Computed values

With DFT (PBEsol), we obtain for a Hf2Ta2C3(11-20) slab (R3m, No. 160) (film thickness 8.0 Å) a density of states within about 0.2 eV of the Fermi energy of 0.616 states/eV per atom.
With r2SCAN+SOC, we obtain for Si replacing Ge (SiGe) (next to 2 Ge and 8 Hf) in Hf4MoGe3 (C2/c, No. 15) (site fraction 1/12) (remark: doubtful: it includes the strain energy of another functional's geometry) a ΔE_sub of -0.4 eV.
Calculations on the (100) surface of NbWMo3 (I4mm) (7.9 Å film) with DFT (PBEsol) yield a density of states within about 0.2 eV of the Fermi energy of 1.051 states/eV per atom.
Calculations on chalcopyrite zinc germanium diphosphide (I-42d, No. 122) with HSE06 hybrid DFT yield an atomic volume of 20 Å³/atom. Measurements on ZnGeP2 (I-42d) find a volume of 20.05 Å³/atom (diffraction).
With HSE06 hybrid DFT, we obtain for Bi2Ge2O7 (C2/m, No. 12) a computed Eg (direct) of 3.156 eV.
Calculations on an Ir4Ni(100) slab (I4/m, No. 87) (film thickness 6.0 Å) with HSE06 hybrid DFT yield a density of states within about 0.2 eV of the Fermi energy of 0.928 states/eV per atom.
Calculations on Na replacing Cd (NaCd) in cadmium indium oxide (I4_1/amd, No. 141) (site fraction 1/4) with r2SCAN meta-GGA yield a ΔE_sub of 1.3 eV.
With BEEF-vdW, we obtain for a Sc5CoAg4(110) slab (P4/mmm, No. 123) (film thickness 6.9 Å) (remark: doubtful) a spin polarization near the Fermi level of 8.08 %.
With PET-MAD-S 1.6 (machine-learned potential), we obtain for a Sn5As4P(110) slab (I4/mmm, No. 139) (film thickness 11.3 Å) a surface energy σ of 0.4 J m⁻².
With vdW-DF2, we obtain for a neutral vacancy on the Cs sublattice (VCs) in CsLaIn2Br6 (R3, No. 146) (40-atom simulation cell, with respect to the elemental phases) (remark: doubtful: it includes the strain energy of another functional's geometry) a defect formation enthalpy ΔHf of 4.3 eV.
Calculations on a neutral Se vacancy in La4As3Se (P2/c) (32-atom cell) with HISS yield a density of states within about 0.4 eV of the Fermi energy of 0.279 states/eV per atom.
Calculations on Ti replacing Au (TiAu) in NbAu2 (P6/mmm, No. 191) (site fraction 1/18) with vdW-DF-C09 yield a density of states within about 0.4 eV of the Fermi energy of 0.609 states/eV per atom and a maximum site-projected spin moment of 0.000 μB.
Calculations on a neutral As vacancy (site 1 of 2) in Al3PAsSb (P3m1) (48-atom cell, from the pure elements) with PBEsol+D3(BJ) (remark: doubtful: it includes the strain energy of another functional's geometry) yield a defect formation enthalpy ΔHf of 4.0 eV.
With r2SCAN meta-GGA, we obtain for Y4Ru6SiGe9 (P-1) (close pair) a pair interaction energy (negative = attractive) of -0.003 eV.
Calculations on the neutral Cu self-interstitial (Cu_i) in Zr3NiCu2Al3 (P31m, No. 157) (27-atom simulation cell, with respect to the elemental phases) with OFR2 (remark: doubtful: it includes the strain energy of another functional's geometry) yield a defect formation enthalpy ΔHf of 2.5 eV.
Calculations on the (001) surface of PbSeO4 (P21/c) (10.5 Å film) with r2SCAN+rVV10 yield a surface energy σ of 0.4 J m⁻².
With DFT (PBEsol), we obtain for Fe replacing Ni (FeNi) in Pd3Ni (I4/mmm, No. 139) (site fraction 1/8) an a of 3.794 angstrom, a c-axis lattice parameter of 7.613 angstrom, an average distance from the dopant site to its 12 nearest neighbors of 2.683 angstrom and a per-atom volume change ΔV/V0 of 0.271 %.
Calculations on the (010) surface of Sr2Ag2In (C2/c) (12.2 Å film) with HSE06 hybrid DFT (remark: doubtful: it includes the strain energy of another functional's geometry) yield a surface energy σ of 0.7 J m⁻².
Calculations on Nb substituting for Ti in Hf4TiS10 (P-3m1) (1 in 4) with TM (remark: doubtful: it includes the strain energy of another functional's geometry) yield a ΔE_sub of 1.0 eV.
With DFT (PBEsol), we obtain for Sn replacing Ga (SnGa) in MoMnGaC (P-3m1, No. 164) (site fraction 1/8) a ΔE_sub of 0.6 eV.
With r2SCAN+D4, we obtain for AlB2 (P6/mmm) a density of states within about 0.4 eV of the Fermi energy of 0.120 states/eV per atom.
With DFT (PBEsol), we obtain for a Ni3Sn2(10-11) slab (R-3m, No. 166) (film thickness 4.4 Å) a workfunction of 4.5 eV.
With rVV10, we obtain for TaMoS3Se (P3m1, No. 156) a density of states within about 0.4 eV of the Fermi energy of 0.371 states/eV per atom.
Calculations on the (010) surface of P4N6O (Pnnm) (3.4 Å film) with r2SCAN+D3(BJ)-ATM yield an ionization potential (IP) of 6.1 eV.